Simulation summary

lead fluoride (PbF2) in P-62m by PBE → theoretical E_gap 3.3 eV; vs observed: PbF2 (CaF2 type, Fm-3m): band gap = 5.0 eV (approximate)
VCrC2 in R-3m by r²SCAN → magnetization M 0.0 μ_B/atom
KAg4F4 in C2/m, no spin by r²SCAN → volume 16 Å3/atom
SrEuTe2 in R-3m by r2SCAN+U, with Eu²⁺ and U = 5 eV → energy gap Eg including the 4f states at the r2SCAN+U level 1.46 eV
Mg2CdZn2Te5 in I-4m2 by HSEsol → volume 31 Å3/atom
AuSe2Cl in Cmcm by optB86b-vdW → theoretical density 7.07 g cm⁻³, formation energy with respect to competing phases -11 meV per atom, density of states at the Fermi energy 0.08 per eV per atom
ThZn2 in P6/mmm by r²SCAN → magnetization M 0.0 μ_B/atom
ferric oxide (Fe2O3) in C2 by r2SCAN+U → volume 11 Å3/atom; vs observed: Fe2O3 (R-3c): volume = 10.06 Å³/atom (diffraction)
PdCrCl6 in C2 by r2SCAN+U → maximum on-site magnetic moment 2.71 μB, net magnetization 0.00 T, energy of the lowest non-ferromagnetic order relative to the ferromagnetic state -2 meV per magnetic atom
MnP-type iron(II) sulfide in Pnma by r²SCAN → maximum on-site magnetic moment 3.18 μB, net magnetization 0.00 T, magnitude of the spin polarization at the Fermi level 0.0 %, energy of the lowest non-ferromagnetic order relative to the ferromagnetic state -184 meV per magnetic atom; vs observed: FeS (hexagonal): ordered moment = 4 μB (for Fe, neutron diffraction)
Ni3ZnB2 in C2/m by PBE → theoretical density 7.68 g cm⁻³, formation energy with respect to competing phases -25 meV per atom, cohesive energy of the solid 4.93 eV per atom, density of states at the Fermi energy 0.34 per eV per atom
monoclinic copper germanium sulfide by r2SCANh → theoretical E_gap 1.2 eV; vs observed: band gap = 1.65 eV (powder, 295 K, quantum-efficiency edge)
NiBe2 in I4/mmm by PBE → magnetization M 0.0 μ_B/atom
In2TiOBr4 in P4mm by r²SCAN → volume 29 Å3/atom
CaSn in Cmcm, temperature: 300 by PET-MAD, anharmonic (SCPH), on a structure that the potential relaxed and DFT didn't → static ω_min in the supercell (SCPH, ML potential, T = 300 K) 24 cm^-1, static frequency of the softest cell-doubling mode at room temperature (SCPH, machine-learned potential) 34 cm^-1, anharmonicity measure σ including zero-point motion at room temperature from SCPH with a machine-learned potential 0.21, vibrational free energy at room temperature from SCPH with a machine-learned potential -44.0 meV per atom, onset temperature of phonon stability (SCPH, ML potential) 0.0 K, degree of anharmonicity σ at room temperature from SCPH with a machine-learning interatomic potential, neglecting zero-point vibrations 0.21
silver chromium disulfide (AgCrS2) in R-3m by r²SCAN → theoretical density 4.78 g cm⁻³, cohesive energy of the solid 3.81 eV per atom
TeO3 in Fd-3m by PBE → theoretical density 4.45 g cm⁻³, formation energy with respect to competing phases 22 meV per atom, cohesive energy of the solid 3.70 eV per atom; vs observed: TeO3 (R-3c): density = 5.07 g/cm³
CaIrSiO5 in C2/c by r²SCAN → theoretical E_gap 0.2 eV
anti-Ruddlesden-Popper Sr4P2O in I4/mmm by r2SCAN+rVV10 → magnetization M 0.0 μ_B/atom
NaUO2(BO3) in P63/mmc by r²SCAN → theoretical density 6.04 g cm⁻³, formation energy with respect to competing phases 72 meV per atom, cohesive energy of the solid 6.20 eV per atom; vs observed: NaUO2(BO3) (orthorhombic, Pbcm): density = 5.5 g/cm³ (X-ray)
calcium peroxide (CaO2) in P63/mmc by optB86b-vdW → volume 14 Å3/atom
arsenic trioxide (As2O3) in Pnn2 by r2SCAN+D4 → ΔEf -1.1 eV per atom; vs observed: As2O3 (phase not stated): formation enthalpy = -154.1 kcal/mol (298 K)
BaSrSnO4 in P4/nmm by r²SCAN → magnetization M 0.0 μ_B/atom
ZrCu2Al3 in P6/mmm by r²SCAN → magnetization M 0.0 μ_B/atom
Ba4Nb2O9 in Imm2 by r²SCAN → volume 17 Å3/atom
Na2AgI4 in C2/m by r²SCAN → theoretical direct band gap 1.73 eV
rhodium vanadate (RhVO4) in I41md by r²SCAN → theoretical density 5.96 g cm⁻³, formation energy with respect to competing phases -23 meV per atom, cohesive energy of the solid 5.41 eV per atom
BiGaO3 in Pcca by PBE → volume 15 Å3/atom
dicalcium cuprate (Ca2CuO3) in Immm by PBEsol → theoretical density 4.34 g cm⁻³; vs observed: density = 4.28 g/cm³ (single crystal, directly measured density)
Li5Pd in P6322 by r²SCAN → magnetization M 0.0 μ_B/atom
LiLaAs in P63/mmc by PBE → volume 22 Å3/atom
CoIn in P6/mmm by r²SCAN → ΔEf 0.0 eV per atom